Simulation summary

When LaBi₅O₉ (Cm, monoclinic) is calculated with G0W0 with spin-orbit coupling, the calculated VBM–CBM gap is 2.14 eV. We ran r2SCAN+rVV10 on Ag₂InSbO₆ (C2/c, monoclinic) (remark: the magnetic order is undecided) and found that its max. atomic moment is 0.20 μB, its spontaneous magnetization is 0.00 T and its abs((N_↑ − N_↓)/(N_↑ + N_↓)) at EF is 91 %. We ran r2SCAN meta-GGA on Fe₃Al (Fm3̄m, cubic) and found that its magnetization M is 1.86 μB per atom. As measured, Fe3Al (Fm-3m) has a saturation moment per atom of 1.3 μB. We ran r2SCAN meta-GGA on CaNi₃Se₄ (C2/m, monoclinic) and found that its magnetization M is 0.00 μB per atom. We ran r2SCAN+U on CuCd₃Os₄O₁₄ (C2, monoclinic) and found that its volumetric mass density is 8.86 g cm⁻³. We ran HSE06 hybrid DFT on Sr₂GaOsO₆ (R3̄, rhombohedral) and found that its ΔHf is -2.09 eV atom⁻¹. When GaRhF₆ (R32, rhombohedral) is calculated with r2SCAN meta-GGA, the ΔHf is -2.35 eV atom⁻¹. When B21C2 (C2/m) is calculated with r2SCAN meta-GGA, the ΔHf is -0.07 eV atom⁻¹. When Au₂GeMoO₆ (C2, monoclinic) is calculated with r2SCAN meta-GGA, the volumetric mass density is 7.58 g cm⁻³, the energy relative to competing phases is 132 meV atom⁻¹, the cohesive energy per atom is 4.60 eV atom⁻¹ and the D(EF) is 0.10 per eV per atom. We ran spin-polarised G₀W₀@r2SCAN (with PBEsol+U's spin-orbit coupling added) on hematite (Fe₂O₃) (start: r²SCAN) and found that its r2SCAN+G0W0 band gap with SOC is 2.34 eV, its CBM spin splitting (G0W0+SOC, r²SCAN starting point) is 0.00 eV and its position of the lowest empty d state relative to the CBM from r²SCAN-based G₀W₀ with spin-orbit coupling is 0.00 eV. When HfMnZn₂ (P3m1, trigonal) is calculated with r2SCAN meta-GGA, the energy relative to competing phases is 75 meV atom⁻¹, the cohesive energy per atom is 3.29 eV atom⁻¹ and the D(EF) is 0.52 per eV per atom. We ran r2SCAN+rVV10 on Pd₂In (Pnma, orthorhombic) and found that its ΔHf is -0.58 eV atom⁻¹. In the lab, Pd2In (Pnma) shows a formation enthalpy of -181.2 kJ/mol (powder, 320 K, liquid-tin solution calorimetry). When ZrNb2CrFe4 (R3m) is calculated with r2SCAN meta-GGA, the ΔHf is 0.00 eV atom⁻¹. When Na₃Os₅Pb₂ (P3m1, trigonal) is calculated with r2SCAN meta-GGA, the volume is 21.7 A^3/atom. We ran r2SCAN+rVV10 on CuPdTe₃ (C2/m, monoclinic) and found that its volume is 24.1 A^3/atom. We ran r2SCAN+rVV10 on CuNiFeKrS₄ (P2₁/m, monoclinic) and found that its volume is 22.9 A^3/atom.